| Compound | Space group | measured | Theory | Remark | Result |
|---|---|---|---|---|---|
| tetragonal NdVO4 | - | - | PBE+D3 | the highest polar mode's | zone-center transverse-optic mode frequency ωTO 794 cm-1 |
| A15 V3Sn | - | - | PBE0 | in its own antiferromagnetic order | net magnetization 0.00 Bohr magnetons per atom |
| BaHgSe2 | Pmc21 | volume = 30.76 Å³/atom (153 K, diffraction) | r2SCAN-L | - | volume 31.8 Å³/atom |
| α-GeSe | Pnma | - | DFT-HSE06 | - | ε∞ 11.6 |
| CoPS3 | C2/m | - | revPBE+D3 | - | longitudinal acoustic velocity (vL) 5.13 km/s; transverse acoustic velocity 2.94 km/s; ΘD 356 K |
| P2Se5 | P21/c | - | revPBE+D3 | - | unit-cell parameter a 6.790 Å; cell parameter along the b axis 19.378 Å; unit-cell parameter c 5.409 Å; β angle 113.16 deg |
| cubic CdF2 | - | optical gap = 8.0 eV (reflection spectroscopy) | HSEsol | - | calculated band-gap energy 5.14 eV |
| Ba3MgNb2O9 | P-3m1 | static permittivity = 32 (complex perovskite, ceramic, microwave frequency) | DFT-PBE | - | static relative permittivity 54.5 |